compound	space group	system	experiment	method	remark	result
orthorhombic Sn₃SiC	Ima2	at 2 GPa	-	PET-OMat-S (machine-learned potential)	-	volume 20.5 Å^3/atom
orthorhombic GaPt₆Pd₂	Imm2	-	-	DFT (PBEsol)	-	density of states N(E) averaged over approximately EF ± 0.2 eV 0.996 states/eV per atom
Fe2CoPt3	P2/m	-	-	WC	-	density of states N(E) averaged over approximately EF ± 0.2 eV 0.879 states/eV per atom; spin polarization P close to the Fermi level -56.43 %; maximum site-projected spin moment 3.009 Bohr magnetons
rhombohedral AuCa₂O₂Cl	R3̄m	-2% biaxial strain in the (0001) plane	-	MS0	-	volume 18.8 Å^3/atom
GaAl2N3	Imm2	-	GaAl2N3 (alloy, P63mc): refractive index = 2.174 (film, in the basal plane, prism coupling at 632.8 nm)	DFT (PBEsol)	-	strong-absorption onset (α = 10 μm⁻¹) 4.366 eV; 589 nm reflectivity 16.21 %; real part of the complex refractive index at 589 nm 2.348; optical constant k at λ = 589 nm 0.000; real part of the complex refractive index at 193 nm 3.055; optical constant k at λ = 193 nm 1.175
orthorhombic Pd₃Pt₃Zr₂	Pmmm	-	-	LAK	-	volume 16.9 Å^3/atom
orthorhombic SnPbSe₂	Amm2	+1% uniaxial strain along [010]	-	rev-vdW-DF2	-	strain-induced change in total energy 0.420 meV per atom; uniaxial tensile stress (negative in compression) 0.574 GPa
Ti2PtNiSi2	R3m	+2.4% uniaxial strain along [11-20], other dimensions held	-	DFT (PBEsol)	-	strong-absorption onset (α = 10 μm⁻¹) 1.449 eV; 589 nm reflectivity 58.68 %; real part of the complex refractive index at 589 nm 5.379; optical constant k at λ = 589 nm 3.373; real part of the complex refractive index at 193 nm 1.619; optical constant k at λ = 193 nm 2.561
Au8Ag3	C2/m	-	-	PET-MAD-S 1.6 (machine-learned potential)	-	formation enthalpy -0.03 eV atom⁻¹
In2B4PSb5	Cm	-	-	DFT (r2SCAN)	-	density of states N(E) averaged over approximately EF ± 0.4 eV 0.138 states/eV per atom
rhombohedral Al₂Co₃	R3̄m	-	-	v2-sregTM	-	density of states N(E) averaged over approximately EF ± 0.2 eV 0.798 states/eV per atom; spin polarization P close to the Fermi level -54.43 %; maximum site-projected spin moment 1.071 Bohr magnetons
rutile-type NiF₂	-	-	ordered moment = 1.96 μB (rutile with small orthorhombic distortion below TN, single crystal, for Ni, 10 K, high-energy nonresonant magnetic x-ray diffraction)	PBEsol+SOC	not the ground state	maximum site-projected spin moment 1.696 Bohr magnetons; max. abs. orbital moment on a single atom 0.158 Bohr magnetons